Simulation summary

We ran r²SCAN on GaCoNd in Pnma (spin-paired calculation) and found that its average volume per atom is 18.6 Å³ per atom.
When ScCaAs in I4/mmm is calculated with GGA-PBEsol, the rigidity modulus is 38 GPa and the E-modulus is 94 GPa.
When TaRuSi in P-62m (no spin) is calculated with r²SCAN, the calculated band gap is 0.00 eV. Measurements on TaRuSi (Ima2) find a band gap of 0 eV (a metal, no gap).
When FeSb2Se4 in R-3m is calculated with r²SCAN+rVV10, the net spin moment is 0.00 μ_B/atom.
We ran r²SCAN on Li2BaMgP2O8 in P-3 and found that its density ρ is 3.91 g cm⁻³, its E_compound − E_competing phases is 0 meV per atom and its cohesive energy is 5.44 eV atom⁻¹.
We ran r²SCAN+rVV10 on In2Zn3Te6 in R3 and found that its net spin moment is 0.00 μ_B/atom.
When a neutral missing Sn atom (VSn) in SnCuPt2 in P4/mmm (Sn-rich conditions) is calculated with r²SCAN, the formation energy is 1.25 eV.
We ran PET-MAD, by classical dynamics at 300 K on NbZr3C4 in R-3m (temperature: 1600) and found that its linear expansion coefficient α at 300 K from uMLIP molecular dynamics is 8.0 10⁻⁶/K.
We ran HSE on M'-type gadolinium orthotantalate and found that its calculated minimum vertical gap between the valence and conduction bands is 6.12 eV and its calculated band gap with SOC is 5.63 eV.
When Ti8W2Os in C2/m (no spin) is calculated with r²SCAN, the formation enthalpy is -0.14 eV atom⁻¹.
We ran G0W0@r²SCAN on ThNF (thorium nitride fluoride) in R-3m (start: r²SCAN) and found that its minimum direct G0W0 band gap (r2SCAN starting point) is 3.82 eV and its energy difference between the lowest direct and fundamental quasiparticle gaps (G₀W₀, r²SCAN starting point) is 0.00 eV. In the lab, ThNF (R-3m) shows a band gap of 3.0 eV (approximate experimental value).
When ordered In0.5Al0.5P in I-42d is calculated with a search for surface states (r²SCAN) (remark: may differ on a face or cut of like energy), the calculated extension of empty surface states into the gap from the conduction band edge is 0.32 eV, the calculated intrusion of filled surface bands into the bulk gap is 0.00 eV and the calculated combined extension of occupied and unoccupied surface states into the gap is 0.32 eV.